First-principles data

BaCd2P2 (barium cadmium phosphide) (P-3m1, No. 164), (10-11) surface, thickness t = 3.4 Å by LAK => computed bandgap energy 1.61 eV; vs observed: bulk BaCd2P2 (P-3m1): band gap 1.46 eV (powder, photoluminescence)
HfIrSi2 (Pmn21), (010) surface, 11.5 Å film by PBEsol => computed bandgap energy 0.00 eV
AuIn2Sb2 (gold indium antimonide) (P2/c, No. 13), (001) surface, thickness t = 5.7 Å by PBEsol => computed bandgap energy 0.00 eV
BiSeCl (Pnma), (010) surface, 4.2 Å film by HSE06@PBE => computed bandgap energy 3.17 eV